TiSiC2 (P3m1), (11-20) surface, 8.0 Å film; vdW-DF-C09; E_vac − E_VBM: 3.96 eV
ordered Cd0.5Zn0.5Se (R3m), (11-20) surface, 6.2 Å film; GGA-PBEsol; E_vac − E_VBM: 5.65 eV
boron phosphide (BP), thin (110)-oriented layer, about 11 Å thick; vdW-DF-C09; E_vac − E_VBM: 5.51 eV
platinum disulfide (PtS2) (P-3m1), nanosheet, 3 layers; PBE+D3(BJ); E_vac − E_VBM: 5.40 eV
gallium antimonide (GaSb), (110) surface, 13.0 Å film; GGA-PBE; E_vac − E_VBM: 4.34 eV [experimental value: ionisation energy 4.91 eV ((110) face)]
AlN2Ti (P3m1), (11-20) surface, 6.3 Å film; r²SCAN; E_vac − E_VBM: 3.60 eV
magnesium telluride (MgTe) (P63mc), (10-10) surface, 3.9 Å film; PBE+D3; E_vac − E_VBM: 5.77 eV
Bi3Sb3Se4Te5 (Cm), nanosheet, 2 layers; PBE+D3(BJ) (remark: doubtful); E_vac − E_VBM: 4.88 eV
Hf2S6Zr (R-3), nanosheet, 1 layer; LDA; E_vac − E_VBM: 6.33 eV
LaNbO8Si2 (I-4m2), (100) surface, 6.9 Å film; optB88-vdW; E_vac − E_VBM: 7.33 eV
cesium sodium indium chloride (Cs2NaInCl6) (Fm-3m), (110) surface, 11.1 Å film; PBEsol+D3; E_vac − E_VBM: 6.66 eV
Y2ScAlN4 (R3m), (11-20) surface, 6.5 Å film; LDA; E_vac − E_VBM: 3.24 eV
α-GeSe (Pnma), sheet, 1 layer; LDA; E_vac − E_VBM: 4.97 eV [experimental value: GeSe (orthorhombic layered, Pnma): ionisation energy 5.48 eV (XPS)]
ordered GaAs0.8Sb0.2 (Cm), (010) surface, 6.1 Å film; HSE06@PBE; E_vac − E_VBM: 5.24 eV
ordered Hf0.5Zr0.5Se2 (I-4m2), (100) surface, 5.3 Å film; GGA-PBEsol; E_vac − E_VBM: 5.84 eV
As2Ga3P (Imm2), (010) surface, 18.0 Å film; r²SCAN; E_vac − E_VBM: 5.27 eV
AlAs3Ga2 (I-4m2), (100) surface, 10.2 Å film; LDA; E_vac − E_VBM: 5.25 eV
PZT 50/50 (Pb2ZrTiO6) (Amm2), (010) surface, 4.0 Å film; LDA; E_vac − E_VBM: 5.03 eV
rock-salt PbSe (Fm-3m), (110) surface, 11.0 Å film; r2SCAN+rVV10; E_vac − E_VBM: 4.55 eV
GeSSe, nanosheet; SCAN (remark: doubtful); E_vac − E_VBM: 6.35 eV
bismuth telluride (Bi2Te3), nanosheet; GGA-PBE; E_vac − E_VBM: 5.43 eV
ordered Ga0.2Al0.8Sb (Imm2), (100) surface, 8.7 Å film; revTPSS; E_vac − E_VBM: 4.86 eV
ordered GeS1.5Se0.5, nanosheet; GGA-PBE (remark: doubtful); E_vac − E_VBM: 5.89 eV
MgZn3S4 (P3m1), (11-20) surface, 9.6 Å film; HSE06@PBE; E_vac − E_VBM: 6.96 eV